- Ca3Hg2, (100) film, about 8 Å thick: DFT-PBE (remark: doubtful) N(E) within ~0.2 eV of E_F 0.697 states/eV per atom
- zinc-blende Si0.5Ge0.5, neutral Si on the Ge site, 54-atom supercell: DFT-HSE06 calculated widest DOS gap near the Fermi level E_F 1.269 eV, calculated energy gap between occupied and unoccupied states 1.269 eV [experimental value: Si0.5Ge0.5 (alloy, amorphous): optical gap = 1.43 eV (film, hydrogenated a-Si,Ge:H, about 50 at.% Ge, magnetron sputtered, Tauc plot)]
- monoclinic Pt1 S2 Se2 Sn1 in Pm, no. 6, P dopant on a Se site (next to 1 Pt and 2 Sn), 1 in every 8 substituted: PET-OMat-S+D3(BJ) (machine-learned potential) substitution energy 1.14 eV
- zinc-blende AlSb, (110) face, 8.7 Å slab: RPBE calculated bandgap energy 0.72 eV [experimental value: bulk AlSb (zincblende, F-43m): band gap = 1.62 eV]
- rhombohedral Sc2O3 (scandium oxide) in R-3c, no. 167, (10-11) face, 8.8 Å slab: DFT-HSE06 CBM depth below vacuum 1.57 eV
- orthorhombic NiCo2Si6 (nickel cobalt silicide) in Immm, no. 71, (100) face, 3.8 Å slab: DFT-PBEsol avg. NN distance r_NN 2.277 Å, extent of the slab's atomic coordinates along the surface normal 2.097 Å, minimum nearest-neighbour distance 2.265 Å
- tetragonal HfO2, (100) face, 3.6 Å slab: HSE06@PBE calculated bandgap energy 5.71 eV [experimental value: bulk HfO2 (phase not stated): band gap = 5.78 eV]
- As1 Br1 Sb4 Te4, nanosheet: HSE06@PBE calculated widest DOS gap near the Fermi level E_F 1.040 eV, calculated energy gap between occupied and unoccupied states 1.040 eV
- hexagonal ZrTaN2 (zirconium tantalum nitride) in P-6m2, no. 187, (11-20) face, 4.6 Å slab: PET-OMAD-S (machine-learned potential) surface formation energy 2.53 J m⁻²
- body-centered cubic Mo, (110) face, 8.9 Å slab: DFT-r2SCAN (remark: doubtful: it includes the strain energy of another functional's geometry) surface formation energy 3.04 J m⁻² [experimental value: Mo (Im-3m): mean surface energy = 2.6 J/m²]
- monoclinic Bi1 In1 O8 Sb1 Ta1 in Cm, no. 8: DFT-PBE formation energy -1.67 eV atom⁻¹
- trigonal Mo1 S2 Se2 Ta1 in P3m1, no. 156, neutral Ta vacancy defect, vs. pure elements, 24 atoms/cell: PBE+D3(BJ) E_form 4.38 eV
- trigonal Ge7 Si1 Sn4 in P3m1, no. 156: DFT-r2SCAN N(E) within ~0.4 eV of E_F 0.112 states/eV per atom
- 1T-VTe2, nanosheet, number of layers: 1: PBE+D3(BJ) N(E) within ~0.2 eV of E_F 0.617 states/eV per atom, spin polarization near the Fermi level -18.93 %, highest spin magnetic moment among all atomic sites 0.719 μ_B
- tetragonal C1 Hf1 N1 Zr1 in P4/mmm, no. 123, (110) face, 4.6 Å slab: DFT-PBE N(E) within ~0.2 eV of E_F 0.324 states/eV per atom
- monoclinic Mg1 P2 S6 Sn1 in C2, no. 5: rev-vdW-DF2 electron effective mass 0.88 mₑ
- monoclinic Bi1 Ge2 Sb1 Te5 in Cm, no. 8: DFT-r2SCAN (remark: doubtful: it includes the strain energy of another functional's geometry) mixing enthalpy with respect to Cm Ge2Bi2Te5 and Cm Ge2Sb2Te5 1.827 meV/atom
- In2NAs in Pmn21: PBE+D3(BJ) (remark: doubtful: it includes the strain energy of another functional's geometry) formation energy 0.08 eV atom⁻¹
- Li6O2ClBr in P4/mmm, Ni substituting for Li (site 2 of 3), 1 in 18: DFT-r2SCAN net magnetic moment of the simulation cell (spin only) 1 μ_B
- monoclinic As1 P1 Se2 Te1 in Cm, no. 8, nanosheet, layer count 2: DFT (LDA) (remark: doubtful) E_vac − E_VBM 4.84 eV
- orthorhombic ordered Zr0.5Ti0.5Si in Pmc21, no. 26, (010) face, 15.5 Å slab: RPBE N(E) within ~0.2 eV of E_F 0.643 states/eV per atom
- orthorhombic ordered W0.5Mo0.5Se2 in Pmmn, no. 59, nanosheet, layer count 2: DFT-PBE calculated bandgap energy 1.19 eV [experimental value: W0.5Mo0.5Se2 (monolayer, P63/mmc): optical gap = 1.65 eV (monolayer, 12 K, photoluminescence)]
- trigonal As1 Cd2 Mg1 P1 in P3m1, no. 156, (11-20) face, 8.4 Å slab: DFT-PBEsol avg. NN distance r_NN 2.621 Å, extent of the slab's atomic coordinates along the surface normal 7.082 Å, minimum nearest-neighbour distance 2.548 Å
- rhombohedral intermetallic RuCuAl4 in R-3m, no. 166: DFT-PBEsol N(E) within ~0.4 eV of E_F 0.389 states/eV per atom
- alpha-Sr2VO4, (001) face, 12.6 Å slab: DFT-r2SCAN magnetic moment per atom 0.14 μB/atom
- orthorhombic intermetallic MnCoPdNi in Pmm2, no. 25, (110) face, 4.2 Å slab: revPBE work function φ 4.42 eV
- MoRu in P-6m2, (11-20) surface, 5.5 Å film: DFT-PBE work function φ 4.43 eV
- TiMoS2Se2 in P3m1, neutral S vacancy (next to 3 Ti), 24-atom cell, from the pure elements: DFT (LDA) (remark: doubtful: it includes the strain energy of another functional's geometry) E_form 2.09 eV
- rhombohedral ordered AgBiSe1.75S0.25 in R3m, no. 160, neutral Ag vacancy defect (next to 1 S and 5 Se), 32-atom supercell: DFT-PBEsol mean radial shift ⟨Δr⟩ of the defect's first neighbours (negative if inward) 0.068 Å, largest host-atom relaxation distance 0.173 Å
- monoclinic ordered Ge1.5Si1.5N4 in Pm, no. 6, neutral Si vacancy defect (site 3 of 3), vs. pure elements, 28 atoms/cell: SevenNet-0+D3(BJ) (machine-learned potential) E_form 11.16 eV
- cubic ordered Ba0.5Sr0.5Pb3 in Fm-3m, no. 225: PET-OMAD-S (machine-learned potential) formation energy -0.38 eV atom⁻¹
- orthorhombic Ca2InN (calcium indium nitride) in Cmcm, no. 63, (001) face, 12.5 Å slab: DFT-PBE work function φ 3.20 eV